Formula	Symmetry	System	Method	Remark	Result	lab value
C4H11NO2Te	Pmn21	P = 3 GPa	HSE06+BSE	-	binding energy of the lowest Q = 0 exciton 0.879 eV; BSE refractive index at 589 nm 1.966	-
AgInSe2	R-3m	-	DFT (PBEsol)	-	computed band gap 0.00 eV	AgInSe2 (chalcopyrite, I-42d): band gap = 1.22 eV (13 K, optical absorption)
Rb2SI4	I4/mmm	in the unit cell of Rb2SBr4	HSE06 hybrid DFT	-	computed direct gap Eg,dir 2.400 eV	-
Cs2Zn2SbP	P-6m2	P-6m2 order with 50% unlike pairs	r²SCAN0	-	computed band gap 1.58 eV	-
HfNbS3Te	P3m1	-	rev-vdW-DF2	-	volume per atom 22.1 Å3/atom	-
FeCoRuGe	P3m1	P3m1-ordered, unlike-pair fraction 33%	r2SCAN meta-GGA	-	net magnetization 1.26 Bohr magnetons per atom	FeCoRuGe (F-43m): saturation moment per atom = 1.25 μB (5 K, isothermal magnetisation)
Hf3TaN	Pm-3m	-	PET-OMat-S (machine-learned potential)	-	formation energy from the elements -0.72 eV/atom	-
Al2GeSe	I-42d	-2.4% (001) biaxial strain, out-of-plane dimension fixed	DFT-LDA	-	electron band mass 0.32 m_0	-
Cu2CoCl4	I-42m	-	r2SCAN meta-GGA	-	volume per atom 21.2 Å3/atom	-
75R-SiC	-	-	HSE06 hybrid DFT	-	computed band gap 2.87 eV	SiC (phase not stated): band gap = 3.25 eV
PuIn2	Cmmm	+2.25% equibiaxial strain in (100)	PBEsol+SOC	not the ground state	DOS near EF (about ±0.4 eV) 1.982 states/eV per atom; largest on-site spin moment 4.786 μB; maximum on-site orbital magnetic moment (absolute value) 2.411 μB	-
CsLaSi2O6	P4/mmm	in the unit cell of CsLaGe2O6	HSEsol	-	computed band gap 1.71 eV	-
BeHg2Zn2S5	C2221	-	r2SCAN meta-GGA	-	mass density 5.615 g/cm³; average nearest-neighbor distance ⟨dNN⟩ 2.305 Å; lattice parameter a 5.427 Å; lattice parameter b 28.18 Å; c-axis lattice parameter 5.424 Å; mean bond length between the Be site and its 4 nearest neighbours 2.147 Å	-
MgAg2SiTeSe3	P1	-	DFT (PBEsol)	-	energy per atom referenced to the Cm-ordered phase with 67% unlike pairs -13.09 meV atom⁻¹	-
Pb2FeTaO6	P4/mmm	-3.6% equibiaxial strain in (110)	r2SCAN meta-GGA	not the ground state	reflectance at 589 nm 22.28 %; refractive index n (λ = 589 nm) 2.787; refractive index n (λ = 193 nm) 2.232; optical constant k at λ = 193 nm 1.989	-
Hf4CdGaN2	P-6m2	-	PET-OMat-S (machine-learned potential)	-	Voigt–Reuss–Hill shear modulus 76.45 GPa; Hill-averaged Young's modulus 194.1 GPa; elastic stiffness c11 253.3 GPa; elastic stiffness c12 84.03 GPa; elastic stiffness c13 91.13 GPa; elastic stiffness c33 223.2 GPa	-